orthorhombic antiperovskite Sr3SiO
functional: PBE0
net spin moment: 0.00 Bohr magnetons per atom

BeCdGe2P4 in I-4, (103) surface
functional: r²SCAN+rVV10
remark: may be polar
surface formation energy: 1.01 J m⁻²

cubic dimagnesium silicide
functional: r2SCAN
incompressibility: 58 GPa
lab value: bulk modulus = 55 GPa

TiV3 in P4/nmm
functional: PBEsol
incompressibility: 165 GPa

VSnO4 in Cmmm
functional: r²SCAN+U with independent particles and r²SCAN+U's gap
polarization anisotropy of the absorption onset: 0.18 eV
high-frequency dielectric constant ε_∞ in the independent-particle approximation: 6.10
absorption coefficient at 589 nm: 1.34 per μm
photovoltaic efficiency limit for an absorber thickness of 50 nm: 6.8 %

In3Ca4Ge4 (311) in C2/m
functional: r²SCAN+rVV10
work function Φ: 3.78 eV

Tm5Y11O24 in P1
functional: r2SCAN
incompressibility: 154 GPa

Sc6Te2Se in C2/m
functional: r²SCAN, for the best-conducting or the mean polarisation
remark: above a zero of ε1 at 0.47 eV that is too damped to count
lowest plasmon energy ħω_p (highest-conductivity or averaged polarization): 16.19 eV

Sc8TiN6 in R-3, (01-18) surface
functional: r2SCAN
surface formation energy: 2.22 J m⁻²

AlSrSiN3 in Cc
functional: G0W0 from r²SCAN
calculated E_g,dir − E_g (G0W0, no excitonic effects): 0.09 eV

In5Te6 in C2/m, (20-1) surface
functional: r²SCAN+rVV10
surface formation energy: 0.43 J m⁻²

Ta3Tm2Si4 in P21/c
functional: r2SCAN
incompressibility: 163 GPa

TlSc(SO4)2 in P-3m1, (0001) surface
functional: r²SCAN+rVV10
ionization potential: 7.02 eV

FeTaGe in Pnma
functional: PBEsol
incompressibility: 227 GPa

CdSrGe in Pnma
functional: r2SCAN
incompressibility: 49 GPa

MnCaPF in P4/nmm
functional: HSE06
calculated bandgap energy: 1.63 eV

Al2ZnGeN4 in I-42m
functional: G0W0 from r²SCAN
G₀W₀ conduction-band complexity factor: 1
G0W0 electron effective mass along the lightest direction: 0.26 m₀
G0W0 electron effective mass along the heaviest direction: 0.35 m₀
assured N_v*K* for electrons from one-shot GW: 1
assured DOS mass m_d* for electrons from G₀W₀: 0.28 m₀

Ta3Th2Si4 in P21/c
functional: r2SCAN
ρ(300 K): 43.7 μΩ-cm

β-TaON in P21/c
functional: BSE on r²SCAN
X-ray linear dichroism (XLD) at the nitrogen K edge: 1.29 Mb
BSE core-exciton binding energy of the first N K-edge peak: -1.0 eV

HgMgSe2 in I-42d
functional: an optimally tuned hybrid with spin-orbit coupling
calculated bandgap energy: 2.04 eV

Ti8C3N4 in C2/m
functional: r²SCAN+rVV10
intermediate-to-maximum principal plasma frequency ratio: 0.93
flat-surface solar absorptance: 45 %
T_vis (daylight, 10 nm thick film): 33 %
−ε_1/ε_2 at 1064 nm: 0.25
power reflection coefficient at 1064 nm: 64 %
1064 nm reflectivity contrast between light polarizations: 5 points

MgSn2O3 in Pnma
functional: phonons at Γ and the response to a field (r²SCAN)
static dielectric constant used in AMSET: 16.2
ħω_po: 48 meV

Fe7Co4Ga in P4/mmm
functional: r2SCAN
atomic volume: 11.5 Å3/atom

Cu6Pd12Mn in R-3
functional: r2SCAN
formation energy per atom: -0.13 eV atom⁻¹